Relaxed structures from a DFT study of Mo on Al's site in AlSb (F-43m)

They can include metastable forms and reference structures, such as a clean host or a free molecule. Learned potentials proposed many of the starting structures, and made any amorphous part.

A periodic cell (Al26MoSb27, atomic moments summing to 2.4 μB), relaxed in r2SCAN+rVV10 with forces of up to 0.26 eV/Å left:
54
Lattice="9.2372 0 -9.2372 0 9.2372 -9.2372 9.2372 9.2372 0" pbc="T T T"
Al 12.209 12.211 -18.402
Al 15.349 15.363 -18.308
Sb 10.537 10.555 -17.182
Sb 16.986 16.99 -16.997
Sb 13.788 13.773 -16.912
Al 12.214 9.348 -15.505
Al 9.319 12.211 -15.508
Al 9.248 6.189 -15.391
Al 6.191 9.264 -15.398
Al 15.417 12.33 -15.363
Al 12.339 15.401 -15.379
Sb 10.807 7.748 -13.864
Sb 13.821 10.778 -13.895
Sb 10.805 13.774 -13.929
Sb 7.73 10.821 -13.849
Sb 16.965 13.857 -13.821
Sb 13.877 16.948 -13.839
Al 9.416 15.366 -12.363
Al 9.265 3.062 -12.255
Al 6.184 6.168 -12.294
Al 12.346 6.208 -12.307
Al 3.082 9.264 -12.286
Al 9.248 9.252 -12.313
Al 15.446 9.465 -12.272
Al 12.353 12.331 -12.301
Sb 10.829 4.643 -10.75
Sb 7.721 7.716 -10.758
Sb 4.634 10.822 -10.75
Sb 10.795 10.793 -10.767
Sb 13.895 13.857 -10.751
Sb 13.95 7.741 -10.743
Sb 7.74 13.946 -10.743
Sb 10.721 16.996 -10.723
Sb 17.149 10.683 -10.565
Al 6.222 3.062 -9.212
Al 3.088 6.189 -9.228
Al 9.253 6.159 -9.226
Al 6.167 9.252 -9.23
Al 12.349 9.273 -9.199
Al 9.281 12.345 -9.198
Sb 4.618 7.747 -7.672
Sb 10.797 7.707 -7.683
Sb 7.715 10.793 -7.683
Sb 13.88 10.813 -7.669
Sb 10.807 13.891 -7.67
Sb 7.73 4.641 -7.649
Al 3.106 3.116 -6.135
Al 6.176 6.208 -6.131
Al 9.282 9.273 -6.128
Sb 4.64 4.665 -4.602
Sb 10.811 10.814 -4.596
Sb 7.742 7.739 -4.527
Al 6.177 3.127 -3.068
Mo 7.891 7.845 -1.35

A periodic cell (Al63MoSb64, charge -3), relaxed in r2SCAN+rVV10 with forces of up to 0.14 eV/Å left:
128
Lattice="-12.3163 0 12.3163 0 12.3163 12.3163 -12.3163 12.3163 0" pbc="T T T"
Al -6.149 3.089 3.073
Al -9.248 6.187 3.07
Sb -4.615 4.636 4.619
Sb -7.7 7.718 4.616
Sb -10.783 10.785 4.569
Sb -13.862 13.856 4.566
Al -9.253 9.274 6.138
Al -12.324 12.32 6.111
Al -15.379 15.386 6.136
Al -9.245 3.089 6.17
Al -12.331 6.169 6.165
Al -6.159 6.177 6.157
Sb -7.697 4.636 7.701
Sb -10.769 7.711 7.691
Sb -4.618 7.71 7.697
Sb -13.858 10.784 7.682
Sb -7.687 10.774 7.704
Sb -16.944 13.868 7.687
Sb -10.784 13.856 7.681
Sb -13.87 16.948 7.696
Al -12.324 9.241 9.232
Al -15.405 12.318 9.226
Al -9.229 12.33 9.23
Al -12.313 15.41 9.227
Al -9.256 6.155 9.256
Al -3.064 6.206 9.251
Al -6.115 9.264 9.258
Al -18.496 15.385 9.252
Sb -10.775 4.577 10.774
Sb -13.85 7.691 10.783
Sb -7.689 7.71 10.767
Sb -16.95 10.785 10.774
Sb -10.776 10.787 10.773
Sb -4.564 10.782 10.786
Mo -1.554 10.78 10.763
Sb -20.064 13.856 10.77
Sb -13.863 13.868 10.769
Sb -7.684 13.851 10.789
Sb -16.935 16.948 10.761
Sb -10.788 16.956 10.783
Sb -13.856 20.075 10.775
Al -12.318 6.114 12.315
Al -18.467 6.169 12.303
Al -6.163 6.158 12.321
Al -15.4 9.242 12.308
Al -9.233 9.239 12.321
Al -18.52 12.32 12.309
Al -12.317 12.331 12.315
Al -6.097 12.317 12.318
Al -15.405 15.41 12.319
Al -9.234 15.408 12.306
Al -12.321 18.543 12.311
Al -21.638 15.312 12.407
Al -15.313 21.643 12.434
Sb -23.268 13.659 13.678
Sb -13.66 23.294 13.676
Sb -10.784 7.688 13.849
Sb -20.062 10.785 13.849
Sb -7.683 10.788 13.85
Sb -16.951 13.856 13.847
Sb -20.027 16.919 13.838
Sb -13.849 16.957 13.844
Sb -16.919 20.025 13.831
Sb -13.857 4.577 13.858
Sb -16.94 7.712 13.863
Sb -13.858 10.787 13.856
Sb -10.772 13.87 13.86
Sb -4.599 13.872 13.868
Sb -7.699 16.953 13.856
Sb -10.775 20.05 13.859
Al -21.624 12.413 15.324
Al -24.54 15.311 15.309
Al -12.385 21.632 15.293
Al -15.332 24.568 15.29
Al -15.375 6.155 15.377
Al -12.311 9.24 15.4
Al -18.493 9.274 15.38
Al -15.401 12.331 15.402
Al -9.233 12.315 15.399
Al -18.487 15.401 15.402
Al -12.326 15.408 15.398
Al -21.555 18.456 15.394
Al -15.399 18.488 15.397
Al -18.463 21.545 15.392
Sb -13.864 7.71 16.943
Sb -16.926 10.775 16.944
Sb -20.011 13.84 16.935
Sb -13.843 13.851 16.949
Sb -7.697 13.872 16.937
Sb -23.111 16.919 16.922
Sb -16.923 16.926 16.939
Sb -10.777 16.952 16.935
Sb -20.017 20.008 16.931
Sb -13.839 20.039 16.911
Sb -16.919 23.109 16.91
Sb -10.782 10.788 16.95
Al -12.31 6.159 18.47
Al -15.373 9.264 18.517
Al -18.458 12.326 18.489
Al -12.314 12.317 18.536
Al -21.546 15.399 18.46
Al -15.387 15.393 18.498
Al -18.474 18.466 18.475
Al -21.556 21.545 18.486
Al -15.402 21.55 18.458
Al -18.479 24.62 18.471
Sb -16.898 13.833 20.05
Sb -10.765 13.871 20.035
Sb -20.01 16.925 20.024
Sb -13.83 16.912 20.043
Sb -23.118 20.027 20.031
Sb -16.932 20.008 20.018
Sb -20.041 23.109 20.032
Sb -13.845 10.781 20.069
Al -21.551 18.488 21.55
Al -18.492 21.551 21.548
Al -12.38 15.289 21.632
Al -18.451 15.392 21.561
Al -15.393 18.456 21.558
Al -24.512 21.645 21.639
Al -21.66 24.568 21.62
Al -15.284 12.44 21.664
Sb -16.908 16.911 23.119
Sb -20.038 20.038 23.111
Sb -13.616 13.675 23.333
Sb -23.274 23.298 23.295
Al -15.318 15.289 24.57
Al -21.656 21.631 24.565

A periodic cell (Al63MoSb64, charge -2, atomic moments summing to 0.8 μB), relaxed in r2SCAN+rVV10 with forces of up to 0.14 eV/Å left:
128
Lattice="-12.3163 0 12.3163 0 12.3163 12.3163 -12.3163 12.3163 0" pbc="T T T"
Al -6.151 3.094 3.079
Al -9.237 6.18 3.079
Sb -4.611 4.636 4.621
Sb -7.695 7.719 4.62
Sb -10.785 10.786 4.568
Sb -13.855 13.855 4.566
Al -9.255 9.269 6.139
Al -12.326 12.315 6.115
Al -15.382 15.382 6.136
Al -9.237 3.093 6.166
Al -12.33 6.164 6.164
Al -6.157 6.174 6.159
Sb -7.694 4.636 7.704
Sb -10.773 7.709 7.691
Sb -4.615 7.71 7.701
Sb -13.859 10.779 7.681
Sb -7.69 10.776 7.706
Sb -16.944 13.862 7.686
Sb -10.786 13.852 7.679
Sb -13.868 16.945 7.696
Al -3.066 6.198 9.249
Al -12.327 9.237 9.231
Al -15.405 12.313 9.225
Al -9.234 12.329 9.232
Al -18.493 15.382 9.248
Al -12.315 15.402 9.226
Al -9.254 6.159 9.253
Al -6.118 9.261 9.256
Sb -10.773 4.583 10.778
Sb -13.853 7.687 10.777
Sb -7.689 7.713 10.772
Sb -16.949 10.78 10.771
Sb -10.779 10.782 10.769
Sb -4.584 10.798 10.811
Mo -1.499 10.833 10.817
Sb -20.061 13.855 10.776
Sb -13.864 13.862 10.765
Sb -7.688 13.857 10.784
Sb -16.935 16.945 10.763
Sb -10.784 16.948 10.775
Sb -13.837 20.052 10.794
Al -12.32 6.121 12.312
Al -6.176 6.143 12.32
Al -18.468 6.166 12.302
Al -15.4 9.238 12.304
Al -9.239 9.24 12.32
Al -18.515 12.313 12.306
Al -12.318 12.326 12.31
Al -6.127 12.336 12.337
Al -15.404 15.401 12.315
Al -9.234 15.409 12.31
Al -12.302 18.511 12.329
Al -21.646 15.306 12.403
Al -15.353 21.597 12.42
Sb -23.28 13.65 13.666
Sb -13.696 23.256 13.673
Sb -10.783 7.686 13.849
Sb -20.064 10.785 13.847
Sb -13.86 10.783 13.85
Sb -16.95 13.851 13.844
Sb -20.037 16.906 13.839
Sb -13.854 16.947 13.845
Sb -16.942 20 13.846
Sb -13.854 4.583 13.858
Sb -16.94 7.71 13.858
Sb -7.691 10.785 13.853
Sb -10.775 13.869 13.855
Sb -4.605 13.875 13.87
Sb -7.696 16.951 13.856
Sb -10.768 20.038 13.863
Al -21.631 12.409 15.317
Al -24.544 15.306 15.3
Al -12.372 21.615 15.3
Al -15.34 24.582 15.298
Al -15.379 6.159 15.378
Al -12.312 9.241 15.393
Al -18.492 9.268 15.377
Al -15.398 12.328 15.396
Al -9.234 12.323 15.397
Al -18.488 15.393 15.397
Al -12.319 15.408 15.397
Al -21.556 18.454 15.392
Al -15.399 18.476 15.402
Al -18.47 21.548 15.395
Sb -13.86 7.713 16.943
Sb -16.925 10.775 16.941
Sb -10.776 10.786 16.94
Sb -20.019 13.838 16.928
Sb -13.845 13.855 16.943
Sb -7.695 13.87 16.938
Sb -23.11 16.907 16.911
Sb -16.93 16.92 16.938
Sb -10.774 16.951 16.936
Sb -20.019 20.007 16.929
Sb -13.844 20.033 16.91
Sb -16.918 23.105 16.907
Al -12.312 6.144 18.456
Al -15.376 9.261 18.515
Al -18.467 12.321 18.48
Al -12.293 12.335 18.506
Al -21.55 15.393 18.458
Al -15.387 15.394 18.493
Al -18.476 18.465 18.471
Al -21.553 21.548 18.48
Al -15.402 21.548 18.458
Al -18.479 24.618 18.47
Sb -13.821 10.798 20.048
Sb -16.912 13.839 20.036
Sb -10.761 13.874 20.029
Sb -20.01 16.92 20.016
Sb -13.833 16.909 20.042
Sb -23.103 20.002 20.008
Sb -16.935 20.006 20.012
Sb -20.04 23.106 20.032
Al -21.545 18.478 21.548
Al -18.489 21.548 21.545
Al -15.31 12.423 21.637
Al -12.363 15.3 21.622
Al -18.455 15.396 21.559
Al -15.395 18.457 21.553
Al -24.526 21.602 21.599
Al -21.649 24.582 21.611
Sb -16.907 16.91 23.115
Sb -20.038 20.035 23.104
Sb -13.638 13.678 23.311
Sb -23.275 23.264 23.259
Al -15.328 15.3 24.585
Al -21.65 21.616 24.575

A periodic cell (Al63MoSb64, atomic moments summing to 2.4 μB), relaxed in r2SCAN+rVV10 with forces of up to 0.10 eV/Å left:
128
Lattice="-12.3163 0 12.3163 0 12.3163 12.3163 -12.3163 12.3163 0" pbc="T T T"
Al -3.073 0.015 3.078
Al -3.068 6.122 3.071
Al -6.147 9.211 3.078
Al -12.309 9.256 3.083
Al -12.294 15.379 3.096
Al -9.155 12.285 3.163
Sb -4.619 4.603 4.619
Sb -7.697 7.683 4.62
Sb -10.765 10.767 4.644
Sb -13.847 13.853 4.633
Al -3.08 9.211 6.143
Al -6.157 0.011 6.158
Al -6.159 6.143 6.157
Al -15.394 9.245 6.165
Al -9.239 9.21 6.171
Al -12.309 12.313 6.172
Al -6.159 12.291 6.158
Al -15.391 15.394 6.165
Al -9.232 15.398 6.175
Al -12.31 18.474 6.166
Sb -7.697 4.604 7.697
Sb -10.779 7.67 7.71
Sb -4.623 7.683 7.693
Sb -13.85 10.773 7.709
Sb -7.704 10.758 7.702
Sb -16.93 13.854 7.704
Sb -10.774 13.857 7.71
Sb -13.853 16.937 7.702
Al -9.24 0.014 9.241
Al -9.246 6.121 9.248
Al -3.077 6.161 9.239
Al -18.472 9.246 9.242
Al -12.316 9.221 9.241
Al -6.172 9.21 9.236
Al -15.39 12.316 9.244
Al -9.24 12.304 9.24
Al -3.159 12.283 9.154
Al -18.469 15.393 9.242
Al -12.313 15.401 9.244
Al -6.171 15.396 9.234
Sb -10.786 4.574 10.788
Sb -13.851 7.678 10.782
Sb -7.708 7.671 10.779
Sb -16.925 10.773 10.784
Sb -10.779 10.762 10.779
Sb -4.643 10.767 10.763
Sb -20.001 13.851 10.785
Sb -13.85 13.857 10.782
Sb -7.71 13.856 10.774
Sb -16.93 16.936 10.778
Sb -10.779 16.95 10.777
Sb -13.857 20.027 10.771
Mo -12.309 0.132 12.325
Al -12.314 6.133 12.319
Al -15.391 9.222 12.317
Al -9.239 9.222 12.316
Al -21.555 9.258 12.326
Al -3.081 9.255 12.303
Al -18.462 12.313 12.325
Al -12.316 12.308 12.316
Al -6.172 12.311 12.308
Al -21.539 15.377 12.337
Al -15.389 15.401 12.319
Al -9.244 15.402 12.312
Al -3.085 15.367 12.301
Al -18.467 18.473 12.321
Al -12.318 18.492 12.315
Al -6.162 18.471 12.314
Sb -13.844 4.574 13.847
Sb -4.632 13.847 13.85
Sb -10.78 13.857 13.85
Sb -13.835 23.113 13.832
Sb -16.922 7.672 13.855
Sb -10.777 7.681 13.855
Sb -19.991 10.768 13.868
Sb -13.852 10.762 13.853
Sb -7.705 10.77 13.851
Sb -16.922 13.857 13.859
Sb -20.004 16.936 13.864
Sb -13.855 16.949 13.853
Sb -7.703 16.935 13.855
Sb -16.932 20.03 13.852
Sb -10.777 20.028 13.858
Sb -22.98 13.822 13.97
Al -12.315 9.222 15.393
Al -6.155 9.248 15.396
Al -15.392 12.304 15.392
Al -9.242 12.314 15.388
Al -18.46 15.398 15.399
Al -12.32 15.401 15.387
Al -6.164 15.392 15.392
Al -21.546 18.474 15.401
Al -15.393 18.49 15.393
Al -9.243 18.477 15.39
Sb -13.853 7.672 16.924
Sb -16.931 10.76 16.928
Sb -10.779 10.771 16.925
Sb -13.858 13.856 16.922
Sb -7.703 13.852 16.928
Sb -23.083 16.937 16.946
Sb -10.779 16.934 16.929
Sb -16.931 16.952 16.932
Sb -20.009 20.022 16.935
Sb -13.854 20.027 16.937
Sb -16.927 23.103 16.935
Sb -19.975 13.872 16.974
Al -9.231 9.25 18.472
Al -12.323 12.311 18.459
Al -15.398 15.397 18.46
Al -9.24 15.393 18.467
Al -18.47 18.486 18.478
Al -12.32 18.47 18.47
Sb -13.867 10.766 19.986
Sb -10.781 13.848 19.998
Sb -16.972 13.87 19.975
Sb -13.858 16.928 20.01
Sb -20.015 16.953 20.019
Sb -23.091 20.032 20.01
Sb -16.931 20.02 20.023
Sb -20.013 23.104 20.02
Al -12.325 9.254 21.546
Al -12.331 15.368 21.545
Al -21.556 18.491 21.556
Al -15.396 18.466 21.555
Sb -13.958 13.804 22.988
Sb -16.939 16.927 23.092
Sb -20.016 20.028 23.099
Sb -23.12 23.115 23.111

A periodic cell (Al26MoSb27, atomic moments summing to 2.4 μB), relaxed in r2SCAN+rVV10:
54
Lattice="9.2372 0 -9.2372 0 9.2372 -9.2372 9.2372 9.2372 0" pbc="T T T"
Sb 10.852 10.742 -16.854
Sb 13.857 13.854 -16.937
Sb 16.922 16.947 -16.941
Al 9.24 6.176 -15.39
Al 9.255 12.296 -15.393
Al 12.313 15.383 -15.399
Sb 13.86 10.787 -13.865
Sb 10.778 13.847 -13.858
Sb 16.941 13.853 -13.858
Sb 13.857 16.932 -13.857
Sb 10.778 7.701 -13.841
Sb 7.705 10.786 -13.842
Al 6.164 6.148 -12.314
Al 12.302 6.146 -12.301
Al 9.236 9.236 -12.304
Al 12.317 12.307 -12.32
Sb 10.769 4.588 -10.766
Sb 7.701 7.686 -10.773
Sb 13.84 7.7 -10.779
Sb 16.87 10.712 -10.846
Sb 4.63 10.786 -10.767
Sb 10.77 10.788 -10.77
Sb 13.859 13.846 -10.776
Sb 7.7 13.879 -10.779
Sb 10.773 16.941 -10.793
Mo 9.248 0.049 -9.234
Al 9.237 6.14 -9.236
Al 3.089 6.172 -9.236
Al 15.383 6.167 -9.242
Al 6.169 9.236 -9.238
Al 12.305 9.236 -9.236
Al 3.08 12.297 -9.217
Al 9.238 12.337 -9.237
Al 15.402 12.29 -9.246
Sb 7.708 4.587 -7.703
Sb 4.634 7.699 -7.697
Sb 10.774 7.686 -7.701
Sb 7.707 10.786 -7.705
Sb 13.841 10.785 -7.703
Sb 10.779 13.879 -7.698
Al 3.078 3.099 -6.159
Al 6.17 6.144 -6.171
Al 9.24 9.236 -6.168
Al 6.164 12.315 -6.163
Al 6.15 0.038 -6.148
Al 3.121 9.218 -6.117
Sb 4.62 4.634 -4.614
Sb 7.698 7.698 -4.637
Sb 10.773 10.787 -4.631
Al 3.09 0.037 -3.087
Al 6.162 3.094 -3.072
Al 9.238 6.162 -3.099
Al 6.113 9.214 -3.128
Al 9.226 12.294 -3.075

A periodic cell (Al26MoSb27, charge +1, net moment 2 μB), relaxed in HSE06:
54
Lattice="9.2372 0 -9.2372 0 9.2372 -9.2372 9.2372 9.2372 0" pbc="T T T"
Sb 10.738 10.76 -16.98
Sb 13.841 13.841 -16.937
Sb 16.886 16.902 -16.885
Al 12.315 9.241 -15.397
Sb 13.854 10.788 -13.857
Sb 10.776 13.841 -13.871
Sb 13.855 16.928 -13.856
Sb 10.782 7.714 -13.849
Sb 7.704 10.786 -13.839
Sb 16.935 13.845 -13.842
Al 6.167 6.16 -12.305
Al 9.24 9.239 -12.307
Al 15.392 9.241 -12.317
Al 12.314 12.315 -12.315
Sb 10.779 4.645 -10.777
Sb 7.699 7.703 -10.776
Sb 13.849 7.714 -10.778
Sb 4.64 10.785 -10.771
Sb 10.779 10.784 -10.777
Sb 13.868 13.843 -10.775
Sb 7.704 13.855 -10.771
Sb 10.83 16.902 -10.82
Sb 16.963 10.777 -10.744
Al 6.16 3.088 -9.194
Al 3.114 6.139 -9.198
Al 9.236 6.169 -9.235
Al 6.169 9.237 -9.233
Al 12.307 9.24 -9.237
Al 9.239 12.311 -9.235
Mo 9.225 18.36 -9.248
Sb 7.698 4.642 -7.691
Sb 4.628 7.713 -7.689
Sb 10.777 7.702 -7.697
Sb 7.696 10.785 -7.696
Sb 13.838 10.785 -7.698
Sb 10.774 13.855 -7.699
Al 3.077 3.091 -6.154
Al 9.208 3.079 -6.166
Al 12.307 6.157 -6.167
Al 9.235 9.238 -6.167
Al 6.16 12.316 -6.159
Al 6.133 0.056 -6.13
Al 0.033 6.14 -6.124
Al 6.156 6.169 -6.147
Sb 4.62 4.626 -4.618
Sb 7.698 7.714 -4.619
Sb 10.771 10.782 -4.631
Al 3.108 0.055 -3.102
Al 0.036 3.088 -3.074
Al 6.161 3.093 -3.079
Al 9.212 6.137 -3.109
Al 3.087 6.168 -3.085
Al 3.074 3.081 -0.037
Al 6.126 6.138 -0.032

A periodic cell (Al26MoSb27, charge -1, net moment 2 μB), relaxed in HSE06:
54
Lattice="9.2372 0 -9.2372 0 9.2372 -9.2372 9.2372 9.2372 0" pbc="T T T"
Al 12.219 12.213 -18.405
Al 15.337 15.392 -18.312
Sb 10.561 10.558 -17.161
Sb 17.003 17.017 -17.055
Sb 13.812 13.759 -16.907
Al 12.252 9.367 -15.468
Al 9.31 12.21 -15.506
Al 9.226 6.221 -15.419
Al 12.345 15.38 -15.382
Al 15.424 12.311 -15.343
Sb 10.804 7.746 -13.864
Sb 7.706 10.81 -13.861
Sb 10.823 13.749 -13.923
Sb 13.898 10.73 -13.828
Sb 16.971 13.874 -13.83
Sb 13.865 16.953 -13.848
Al 9.426 15.373 -12.386
Al 9.234 3.049 -12.251
Al 6.173 6.17 -12.305
Al 12.34 6.213 -12.294
Al 9.244 9.258 -12.319
Al 12.38 12.305 -12.301
Al 15.536 9.413 -12.169
Sb 10.814 4.634 -10.755
Sb 7.715 7.718 -10.764
Sb 4.622 10.808 -10.77
Sb 10.79 10.798 -10.762
Sb 7.739 13.977 -10.753
Sb 13.92 7.739 -10.715
Sb 13.883 13.872 -10.749
Sb 10.653 17.012 -10.714
Sb 17.227 10.691 -10.489
Al 3.057 6.219 -9.254
Al 6.222 3.045 -9.247
Al 9.25 6.16 -9.226
Al 6.162 9.257 -9.231
Al 12.344 9.276 -9.189
Al 9.271 12.369 -9.211
Sb 7.718 4.632 -7.666
Sb 4.615 7.742 -7.675
Sb 10.798 7.704 -7.677
Sb 7.723 10.796 -7.688
Sb 13.873 10.827 -7.669
Sb 10.801 13.908 -7.676
Al 15.424 9.232 -6.198
Al 3.102 3.134 -6.135
Al 6.185 6.213 -6.133
Al 9.287 9.272 -6.125
Sb 4.643 4.679 -4.596
Sb 10.808 10.826 -4.6
Sb 7.771 7.727 -4.543
Al 6.18 3.135 -3.061
Al 12.279 9.232 -3.048
Mo 7.822 7.822 -1.414

A periodic cell (Al26MoSb27, charge -2, net moment 1 μB), relaxed in HSE06 with forces of up to 0.10 eV/Å left:
54
Lattice="9.2372 0 -9.2372 0 9.2372 -9.2372 9.2372 9.2372 0" pbc="T T T"
Al 12.232 12.234 -18.39
Al 15.423 15.421 -18.362
Sb 10.562 10.574 -17.159
Sb 17.04 17.065 -17.054
Sb 13.84 13.814 -16.941
Al 12.25 9.368 -15.47
Al 9.33 12.234 -15.486
Al 15.399 12.32 -15.358
Al 12.339 15.376 -15.376
Al 18.434 15.454 -15.437
Al 15.437 18.458 -15.441
Sb 10.8 7.731 -13.879
Sb 7.709 10.808 -13.868
Sb 10.775 13.814 -13.874
Sb 13.899 10.729 -13.822
Sb 16.971 13.857 -13.834
Sb 13.868 16.958 -13.847
Al 6.169 6.157 -12.31
Al 12.347 6.22 -12.288
Al 9.248 9.252 -12.327
Al 12.36 12.318 -12.322
Al 6.189 12.356 -12.293
Al 9.361 15.427 -12.286
Al 12.276 18.458 -12.275
Al 9.213 3.026 -12.236
Al 15.546 9.394 -12.173
Sb 10.815 4.627 -10.77
Sb 7.715 7.709 -10.765
Sb 4.615 10.809 -10.769
Sb 10.796 10.789 -10.764
Sb 13.913 7.751 -10.724
Sb 7.744 13.9 -10.737
Sb 13.88 13.856 -10.747
Sb 10.663 17.074 -10.665
Sb 17.242 10.654 -10.472
Al 15.476 12.263 -9.267
Al 12.28 15.454 -9.282
Al 9.254 6.147 -9.225
Al 6.155 9.252 -9.23
Al 12.353 9.267 -9.199
Al 9.277 12.345 -9.205
Sb 7.71 4.624 -7.665
Sb 4.605 7.728 -7.68
Sb 10.799 7.704 -7.68
Sb 7.718 10.789 -7.683
Sb 13.879 10.826 -7.672
Sb 10.802 13.905 -7.678
Al 3.105 3.131 -6.135
Al 6.194 6.217 -6.131
Al 9.283 9.267 -6.124
Sb 4.65 4.672 -4.591
Sb 7.758 7.749 -4.566
Sb 10.809 10.826 -4.596
Mo 7.792 7.796 -1.448

A periodic cell (Al26MoSb27, charge +3), relaxed in HSE06:
54
Lattice="9.2372 0 -9.2372 0 9.2372 -9.2372 9.2372 9.2372 0" pbc="T T T"
Sb 10.668 10.7 -17.058
Sb 13.854 13.857 -16.906
Sb 16.915 16.936 -16.903
Sb 13.855 10.839 -13.856
Sb 10.807 13.858 -13.855
Sb 13.857 16.908 -13.854
Sb 10.774 7.71 -13.833
Sb 7.713 10.763 -13.829
Sb 16.913 13.858 -13.849
Al 6.176 6.175 -12.296
Al 9.243 9.231 -12.288
Al 12.296 12.311 -12.288
Sb 10.768 4.658 -10.771
Sb 7.7 7.707 -10.771
Sb 13.836 7.708 -10.777
Sb 4.647 10.764 -10.764
Sb 10.774 10.772 -10.773
Sb 7.71 13.827 -10.767
Sb 13.863 13.856 -10.796
Sb 10.821 16.938 -10.783
Sb 17.007 10.754 -10.693
Mo 9.212 18.369 -9.261
Al 6.111 3.132 -9.153
Al 3.127 6.114 -9.155
Al 9.236 6.191 -9.238
Al 6.185 9.233 -9.229
Al 12.29 9.228 -9.245
Al 9.237 12.282 -9.237
Sb 7.705 4.657 -7.703
Sb 4.644 7.711 -7.696
Sb 10.773 7.704 -7.702
Sb 7.701 10.773 -7.698
Sb 13.824 10.761 -7.711
Sb 10.766 13.822 -7.705
Al 12.3 6.178 -6.175
Al 9.231 9.228 -6.184
Al 6.184 12.311 -6.178
Al 6.107 0.079 -6.108
Al 3.086 3.088 -6.148
Al 9.166 3.142 -6.109
Al 0.073 6.118 -6.113
Al 6.144 6.159 -6.133
Al 3.122 9.195 -6.113
Sb 4.615 4.614 -4.621
Sb 7.7 7.709 -4.634
Sb 10.761 10.762 -4.646
Al 3.129 0.079 -3.13
Al 0.075 3.131 -3.123
Al 6.151 3.103 -3.089
Al 9.175 6.13 -3.112
Al 3.099 6.159 -3.097
Al 6.12 9.199 -3.116
Al 3.128 3.144 -0.079
Al 6.12 6.124 -0.07

A periodic cell (Al26MoSb27, charge +3, net moment 2 μB), relaxed in HSE06:
54
Lattice="9.2372 0 -9.2372 0 9.2372 -9.2372 9.2372 9.2372 0" pbc="T T T"
Sb 10.749 10.775 -16.968
Sb 13.848 13.826 -16.937
Sb 16.891 16.899 -16.888
Al 12.31 9.26 -15.398
Al 15.4 12.329 -15.399
Sb 10.773 7.697 -13.854
Sb 13.851 10.772 -13.86
Sb 10.779 13.829 -13.861
Sb 13.858 16.916 -13.853
Sb 7.693 10.777 -13.846
Sb 16.935 13.832 -13.849
Al 6.16 6.158 -12.314
Al 12.323 6.191 -12.321
Al 9.227 9.264 -12.313
Al 15.39 9.261 -12.322
Al 12.313 12.329 -12.308
Sb 10.78 4.637 -10.786
Sb 7.692 7.678 -10.78
Sb 13.859 7.695 -10.775
Sb 4.63 10.779 -10.783
Sb 10.775 10.753 -10.771
Sb 16.942 10.796 -10.764
Sb 7.703 13.838 -10.776
Sb 13.863 13.831 -10.772
Sb 10.832 16.903 -10.81
Mo 9.219 18.384 -9.253
Al 6.156 3.098 -9.195
Al 3.109 6.138 -9.203
Al 9.236 6.186 -9.236
Al 6.158 9.266 -9.245
Al 12.318 9.261 -9.225
Al 9.239 12.332 -9.234
Sb 7.694 4.635 -7.687
Sb 4.622 7.699 -7.696
Sb 10.783 7.675 -7.693
Sb 7.703 10.754 -7.699
Sb 13.847 10.774 -7.688
Sb 10.776 13.838 -7.694
Al 3.082 3.095 -6.154
Al 9.208 3.099 -6.154
Al 12.317 6.162 -6.157
Al 9.249 9.261 -6.157
Al 6.132 0.035 -6.129
Al 0.026 6.14 -6.132
Al 6.155 6.191 -6.149
Sb 4.618 4.619 -4.62
Sb 7.704 7.693 -4.614
Sb 10.785 10.774 -4.625
Al 3.109 0.036 -3.104
Al 0.035 3.097 -3.085
Al 6.156 3.107 -3.082
Al 9.223 6.147 -3.097
Al 3.075 3.1 -0.036
Al 6.134 6.142 -0.023

A periodic cell (Al26MoSb27, charge -1, net moment 4 μB), relaxed in HSE06:
54
Lattice="9.2372 0 -9.2372 0 9.2372 -9.2372 9.2372 9.2372 0" pbc="T T T"
Al 12.204 12.207 -18.395
Sb 10.529 10.551 -17.189
Sb 16.996 16.956 -17.005
Sb 13.793 13.794 -16.939
Al 12.211 9.355 -15.508
Al 9.32 12.206 -15.515
Al 15.406 12.346 -15.378
Al 12.332 15.387 -15.382
Al 15.435 18.462 -15.437
Sb 10.834 7.724 -13.863
Sb 7.736 10.771 -13.883
Sb 13.811 10.8 -13.906
Sb 10.773 13.793 -13.924
Sb 16.95 13.907 -13.857
Sb 13.855 16.962 -13.855
Al 9.244 3.156 -12.281
Al 6.167 6.191 -12.309
Al 12.403 6.217 -12.287
Al 9.266 9.233 -12.324
Al 15.454 9.536 -12.272
Al 6.172 12.256 -12.308
Al 12.337 12.346 -12.313
Al 9.346 15.289 -12.288
Al 12.274 18.466 -12.279
Sb 7.721 7.718 -10.759
Sb 10.831 10.758 -10.772
Sb 7.727 13.781 -10.753
Sb 13.853 13.908 -10.765
Sb 10.849 4.67 -10.748
Sb 14.018 7.75 -10.729
Sb 4.596 10.773 -10.743
Sb 10.698 16.961 -10.723
Sb 17.112 10.867 -10.607
Al 6.197 3.153 -9.238
Al 3.054 6.195 -9.22
Al 9.265 6.175 -9.218
Al 6.155 9.234 -9.215
Al 12.396 9.258 -9.198
Al 9.281 12.259 -9.2
Al 6.199 15.286 -9.127
Sb 4.614 7.723 -7.65
Sb 10.808 7.726 -7.674
Sb 7.707 10.759 -7.651
Sb 13.906 10.835 -7.68
Sb 10.794 13.85 -7.682
Sb 7.733 4.667 -7.638
Al 0.021 6.191 -6.178
Al 3.115 3.107 -6.128
Al 6.193 6.214 -6.087
Al 9.281 9.258 -6.088
Sb 4.667 4.632 -4.578
Sb 10.796 10.837 -4.576
Sb 7.747 7.748 -4.473
Mo 7.923 8.036 -1.307
